DFT results

Crystal; Symmetry; Case; Method; Atomic volume [Å³ per atom]; experiment
Li12Cu5MgAl15Se7S25; P1, no. 1; -; DFT (r2SCAN); 20; -
Ti4Nb2SnB10S2; P-6m2, no. 187; -; DFT (r2SCAN); 11; -
K14Zn3As6O; R-3; -; r2SCAN+rVV10; 34; -
FeGa3O6; P21/m, no. 11; -; r2SCAN+U; 11; -
Ba3Ge4; P-4m2, no. 115; -; r2SCAN+rVV10; 31; Ba3Ge4 (Cmmm): volume = 31.12 Å³/atom (diffraction)
Ta4VSi3; I4/mcm, no. 140; -; DFT (r2SCAN); 15; -
Sr3Th2Sn2As6; P-3m1, no. 164; -; HSEsol; 28; -
Re27N8; P-6m2, no. 187; no spin; DFT (r2SCAN); 12; -
ZnGaAlTeSe3; P1, no. 1; -; r2SCAN+rVV10; 25; -
Ag2MgGeS4; I-4, no. 82; -; DFT (r2SCAN); 22; -
BeAu2O4; Fddd, no. 70; -; r2SCAN+rVV10; 11; -
Ta3Re2; I4/mmm, no. 139; no spin; DFT (r2SCAN); 16; -
La2Ni2Se; Cmmm, no. 65; -; DFT (r2SCAN); 22; -
Ru2Ta3O10; P42/mnm, no. 136; -; r2SCANh; 11; -
Hf4Ge4Si4H; Cm, no. 8; no spin; DFT (r2SCAN); 16; -
Ti7Ge16WO48; P1, no. 1; -; hybrid DFT (HSE06); 13; -